Cu-In-Sn compound Cu2InSn2 [C2/c, monoclinic]
functional: r²SCAN
ωp: 5.48 eV
root-mean-square Fermi velocity: 9.00 ×10⁵ m/s
ρλ: 15.9 ×10⁻¹⁶ Ω m²
min. plasma freq.: 5.38 eV
largest principal plasma frequency: 5.57 eV
ρ × λ (best axis): 14.7 ×10⁻¹⁶ Ω m²

C10H10Br4I2N2O2U [P-1, triclinic]
functional: r²SCAN+rVV10
atomic volume: 15.9 Å³/atom
measured: volume = 16.79 Å³/atom (293 K, diffraction)

K2TlVTe4 (potassium thallium vanadium telluride) [I-42m, tetragonal]
functional: r²SCAN+rVV10
m*_DOS (electrons): 1.2 mₑ
effective conduction band density of states (300 K): 3.3e+19 cm^-3
ΔE to next CB: 0.54 eV
effective mass of holes: 0.85 mₑ
hole DOS effective mass: 0.83 mₑ
VB effective density of states at 300 K: 1.9e+19 cm^-3

MgNaHSe [R-3m, rhombohedral]
functional: r²SCAN shifted to the HSE06 gap
refractive index perpendicular to the c axis at 589 nm: 2.01
c-axis refractive index at 589 nm: 1.96

Tl2Cu2SnBr6 (thallium copper tin bromide) [C2/m, monoclinic]
functional: r²SCAN+rVV10
atomic volume: 31.1 Å³/atom

SrAs4 (strontium arsenide) [P41212, tetragonal]
functional: r²SCAN+rVV10
in-plane (ab) electron effective mass: 0.88 mₑ
electron effective mass along the c axis: 0.55 mₑ

SrThF6 [Fm-3m]
functional: r²SCAN
average Sr Bader charge: 1.76 e
average Th Bader charge: 3.02 e
average F Bader charge: -0.80 e

W-Mo compound WMo11 [Immm, orthorhombic]
functional: r²SCAN
n(W 5d) per atom summed over filled states: 4.8
tungsten 5d band centre (filled states only, Fermi level at zero): -3.08 eV
n(Mo 4d) per atom summed over filled states: 5.1
molybdenum 4d band centre (filled states only, Fermi level at zero): -3.00 eV